Simulation summary

NbMoCu3Al3 (Pmm2), -1.2% uniaxial strain along [001]
functional: DFT-r2SCAN
cell parameter a: 3.817 Å
cell parameter along the b axis: 3.919 Å
c-axis lattice parameter: 7.576 Å
ρ: 6.747 g cm⁻³
mean nearest-neighbour distance: 2.622 Å
shortest center-to-vertex distance in the Al coordination polyhedron: 2.562 Å

W5Mo7 (P2/m)
functional: DFT-r2SCAN
cell parameter a: 5.472 Å
cell parameter along the b axis: 4.479 Å
c-axis lattice parameter: 7.742 Å
ρ: 13.92 g cm⁻³
mean nearest-neighbour distance: 2.734 Å
conventional-cell β: 90.04 deg

Ta5WMn4 (P4/mmm, No. 123)
functional: DFT-r2SCAN
cell parameter a: 3.081 Å
c-axis lattice parameter: 15.51 Å
ρ: 14.76 g cm⁻³
mean nearest-neighbour distance: 2.664 Å
shortest center-to-vertex distance in the Mn coordination polyhedron: 2.652 Å
longest Mn–neighbour distance in the first coordination sphere: 2.660 Å

Sc4CdCu2Zn (R-3m, No. 166), -1.5% biaxial strain in the (0001) plane
functional: DFT-r2SCAN
cell parameter a: 4.648 Å
c-axis lattice parameter: 23.36 Å
ρ: 5.525 g cm⁻³
mean nearest-neighbour distance: 2.824 Å
shortest center-to-vertex distance in the Cd coordination polyhedron: 2.895 Å
longest Cd–neighbour distance in the first coordination sphere: 3.305 Å

C24H18N6 (P-1), at 1 GPa
functional: HSE06+D3
cell parameter a: 6.619 Å
cell parameter along the b axis: 8.248 Å
c-axis lattice parameter: 9.430 Å
ρ: 1.471 g cm⁻³
mean nearest-neighbour distance: 1.152 Å
shortest center-to-vertex distance in the H coordination polyhedron: 1.019 Å
experimental value: C24H18N6 (P-1): a = 6.899, b = 8.655, c = 9.67 Å (single crystal, 298 K, single-crystal X-ray diffraction, on the paper's own axes)

TiPt2S6 (R-3, No. 148), at 3 GPa
functional: HSE06+D3
cell parameter a: 5.940 Å
c-axis lattice parameter: 15.76 Å
ρ: 6.520 g cm⁻³
mean nearest-neighbour distance: 2.372 Å
shortest center-to-vertex distance in the S coordination polyhedron: 2.368 Å
longest S–neighbour distance in the first coordination sphere: 2.407 Å

Ta3Nb7 (C2/m, No. 12), +0.5% biaxial strain in the (010) plane
functional: DFT-r2SCAN
cell parameter a: 13.70 Å
cell parameter along the b axis: 4.639 Å
c-axis lattice parameter: 5.751 Å
ρ: 10.96 g cm⁻³
mean nearest-neighbour distance: 2.842 Å
shortest center-to-vertex distance in the Ta coordination polyhedron: 2.833 Å

ZnSnBi2 (Pmmn, No. 59), +2% uniaxial strain along [001]
functional: DFT-r2SCAN
cell parameter a: 3.366 Å
cell parameter along the b axis: 6.072 Å
c-axis lattice parameter: 10.80 Å
ρ: 9.054 g cm⁻³
mean nearest-neighbour distance: 3.021 Å
shortest center-to-vertex distance in the Zn coordination polyhedron: 2.995 Å

RbKNaSb (P63mc, No. 186)
functional: DFT-r2SCAN
cell parameter a: 5.668 Å
c-axis lattice parameter: 11.40 Å
ρ: 2.821 g cm⁻³
mean nearest-neighbour distance: 3.496 Å

CF5NS2 (P-1, No. 2), at 6 GPa
functional: HSE06+D3
cell parameter a: 4.505 Å
cell parameter along the b axis: 6.709 Å
c-axis lattice parameter: 7.120 Å
ρ: 2.876 g cm⁻³
mean nearest-neighbour distance: 1.486 Å
shortest center-to-vertex distance in the F coordination polyhedron: 1.563 Å
experimental value: CF5NS2 (P-1): a = 4.851, b = 7.407, c = 7.946 Å (single crystal, low-temperature single-crystal X-ray diffraction, on the paper's own axes)

CdSn3Se4 (R-3m, No. 166)
functional: DFT-r2SCAN
cell parameter a: 4.215 Å
c-axis lattice parameter: 81.86 Å
ρ: 6.205 g cm⁻³
mean nearest-neighbour distance: 2.955 Å

NbNi2 (Fd-3m)
functional: DFT-r2SCAN
cell parameter a: 6.730 Å
ρ: 9.164 g cm⁻³
mean nearest-neighbour distance: 2.516 Å

PdO2F (C2221), -3% biaxial strain in the (010) plane
functional: DFT-r2SCAN
cell parameter a: 5.469 Å
cell parameter along the b axis: 6.549 Å
c-axis lattice parameter: 4.913 Å
ρ: 5.942 g cm⁻³
mean nearest-neighbour distance: 1.668 Å
shortest center-to-vertex distance in the O coordination polyhedron: 1.320 Å

MnPd (P4/mmm, No. 123), at 12 GPa
functional: DFT-PBEsol
remark: not the ground state; doubtful
cell parameter a: 2.831 Å
c-axis lattice parameter: 3.373 Å
longest Mn–neighbour distance in the first coordination sphere: 2.831 Å
experimental value: MnPd (P4/mmm) at ambient pressure: a = 2.877, c = 3.585 Å (diffraction)

Ti2VSi3 (Amm2, No. 38), +0.5% biaxial strain in the (010) plane
functional: DFT-r2SCAN
cell parameter a: 3.583 Å
cell parameter along the b axis: 3.727 Å
c-axis lattice parameter: 12.55 Å
ρ: 4.578 g cm⁻³
mean nearest-neighbour distance: 2.590 Å
shortest center-to-vertex distance in the V coordination polyhedron: 2.595 Å

TaIr3Al2 (P4/mmm, No. 123)
functional: DFT-r2SCAN
cell parameter a: 2.917 Å
c-axis lattice parameter: 10.01 Å
ρ: 15.82 g cm⁻³
mean nearest-neighbour distance: 2.616 Å
shortest center-to-vertex distance in the Al coordination polyhedron: 2.576 Å
longest Al–neighbour distance in the first coordination sphere: 2.584 Å

Ba2PtAl (R3m)
functional: DFT-r2SCAN
cell parameter a: 4.436 Å
c-axis lattice parameter: 27.21 Å
ρ: 5.337 g cm⁻³
mean nearest-neighbour distance: 2.992 Å

Mg3La4Ge (P4/mmm, No. 123)
functional: DFT-r2SCAN
cell parameter a: 3.991 Å
c-axis lattice parameter: 15.12 Å
ρ: 4.834 g cm⁻³
mean nearest-neighbour distance: 3.306 Å
shortest center-to-vertex distance in the Mg coordination polyhedron: 3.418 Å
longest Mg–neighbour distance in the first coordination sphere: 3.991 Å

FeCu2 (Fmmm), +1.5% biaxial strain in the (001) plane
functional: DFT-PBEsol
remark: not the ground state
cell parameter a: 3.532 Å
cell parameter along the b axis: 3.571 Å
c-axis lattice parameter: 10.78 Å
ρ: 8.935 g cm⁻³
mean nearest-neighbour distance: 2.511 Å
shortest center-to-vertex distance in the Cu coordination polyhedron: 2.511 Å

CuHg2InSe4 (Cm, No. 8)
functional: DFT-r2SCAN
cell parameter a: 15.76 Å
cell parameter along the b axis: 4.230 Å
c-axis lattice parameter: 7.305 Å
ρ: 6.882 g cm⁻³
mean nearest-neighbour distance: 2.526 Å
conventional-cell β: 117.5 deg

AlGa3Te3Se (Cm, No. 8), +1% biaxial strain in the (001) plane
functional: HSE06+D3
cell parameter a: 6.983 Å
cell parameter along the b axis: 4.036 Å
c-axis lattice parameter: 16.98 Å
ρ: 4.845 g cm⁻³
mean nearest-neighbour distance: 2.544 Å
shortest center-to-vertex distance in the Ga coordination polyhedron: 2.444 Å

Hf2CSe (P63/mmc)
functional: DFT-r2SCAN
cell parameter a: 3.430 Å
c-axis lattice parameter: 12.39 Å
ρ: 11.79 g cm⁻³
mean nearest-neighbour distance: 2.416 Å
shortest center-to-vertex distance in the Se coordination polyhedron: 2.764 Å
longest Se–neighbour distance in the first coordination sphere: 2.764 Å
experimental value: a = 3.42 Å (powder, 303 K, X-ray diffraction)

Zr2Pt2Se7Te (P3m1, No. 156)
functional: rev-vdW-DF2
cell parameter a: 3.805 Å
c-axis lattice parameter: 22.65 Å
ρ: 7.325 g cm⁻³
mean nearest-neighbour distance: 2.636 Å

TiHf2VO8 (C222, No. 21)
functional: DFT-r2SCAN
cell parameter a: 5.455 Å
cell parameter along the b axis: 10.04 Å
c-axis lattice parameter: 5.501 Å
ρ: 6.436 g cm⁻³
mean nearest-neighbour distance: 1.961 Å
shortest center-to-vertex distance in the V coordination polyhedron: 1.948 Å